Calculated properties

cubic Cr6SnP in Pm-3 was studied in HSE06 (remark: without LO-TO splitting), where its top optical phonon equals 374 cm-1.
Ni5Ge in Cmme (spins ferromagnetic) was studied in PBEsol, where its volume equals 10.7 Å³/atom.
Within LDA, rhombohedral Nb5CN4 in R-3m (remark: doubtful) is found to have a density of states within about 0.2 eV of the Fermi level of 0.466 states/eV per atom.
tetragonal MnCoAl in I4mm (in the unit cell of MnCoGa) was studied in PBEsol, where its net moment equals 1.27 μB/atom.
Measurements on unstrained ZnTe (zincblende, F-43m) find a hole mass of 0.65 m_e. Within PBEsol, wurtzite zinc telluride in P63mc (ε_[11-20] = -2%, uniaxial) is found to have a hole mass (harmonic mean over directions) of 0.229 m_e, an energy relative to the unstrained cell of 2.597 meV/atom and a uniaxial stress, positive in tension of -1.388 GPa.
monoclinic Ba2PbWO6 in C2/m was studied in optB88-vdW, where its energy of formation equals -2.73 eV/atom.
When AgGaTe2 (I-42d) is measured, the volume is 29.51 Å³/atom (diffraction). orthorhombic AgGaTe2 (silver gallium telluride) in Amm2 was studied in PBEsol, where its volume equals 30.3 Å³/atom.
Within HSE06, cubic Mg2Sc6N in Fm-3m is found to have a density of states within about 0.2 eV of the Fermi level of 0.544 states/eV per atom, a shear modulus (Hill average) of 49.69 GPa, a Young's modulus (Hill average) of 118.8 GPa, an elastic constant C11 of 107.7 GPa, an elastic constant C12 of 43.56 GPa and an elastic constant C44 of 66.67 GPa.